Crystal & Symmetry & Case & Functional & Remark & Result & measured \\
\hline
ScSb$_{3}$SeTe$_{5}$ & Cm & - & DFT-LDA & - & theoretical band gap 0.37 eV & - \\
ZrWSiN & R3m & at 5 GPa & revPBE & - & density of states within about 0.2 eV of the Fermi level 0.591 states/eV per atom; mean Fermi velocity 3.680 10⁵ m/s & - \\
CoPd & Pm$\bar{3}$m & - & r2SCAN+rVV10 & - & density of states within about 0.2 eV of the Fermi level 0.750 states/eV per atom; spin polarisation near the Fermi level -77.43 %; largest spin moment on one atom 2.190 μB & CoPd (phase not stated): ordered moment 2 μB (for Co, neutron diffraction) \\
TiW$_{2}$NbO$_{8}$ & Pmmm & - & MACE-MPA-0 (machine-learned potential) & doubtful: it relaxed to a cell whose proportions differ from the given one's by over 8% & lowest optical phonon at the zone centre (negative if imaginary) -154.4 cm⁻¹ & - \\
SnTe & P63/mmc & started as wurtzite & DFT-LDA & - & volume 37.6 Å³ per atom & SnTe (Fm-3m): volume 31.11 Å³/atom (diffraction) \\
Sr$_{2}$PtO$_{2}$S$_{2}$ & Imm2 & at 9 GPa & DFT (PBE) & doubtful & density of states within about 0.2 eV of the Fermi level 0.093 states/eV per atom & - \\
CoCuSi$_{2}$ & Pmc2$_{1}$ & - & DFT (PBE) & - & density of states within about 0.2 eV of the Fermi level 0.300 states/eV per atom & - \\
B2 YAu & Pm$\bar{3}$m & - & DFT (PBEsol) & - & density of states within about 0.2 eV of the Fermi level 0.605 states/eV per atom; mean Fermi velocity 6.042 10⁵ m/s; shear modulus (Hill average) 35.52 GPa; Young's modulus (Hill average) 94.82 GPa; elastic constant C11 138.8 GPa; elastic constant C12 73.97 GPa & - \\
TiTaRu$_{2}$ & Fm$\bar{3}$m & - & SCAN & doubtful & density of states within about 0.2 eV of the Fermi level 0.756 states/eV per atom & - \\
CSi$_{3}$O$_{8}$ & C2/m & - & r2SCAN meta-GGA & - & formation energy -1.95 eV per atom & - \\
BaYMn$_{2}$O$_{5}$ & P4/mmm & +1.2% uniaxial strain along [001] & DFT (PBEsol) & not the ground state & volume 12.4 Å³ per atom & unstrained BaYMn2O5 (P4/nmm): volume 13.08 Å³/atom (diffraction) \\
LaYNb$_{2}$O$_{8}$ & C2 & - & MACE-MPA-0 (machine-learned potential) & - & volume 13.6 Å³ per atom & - \\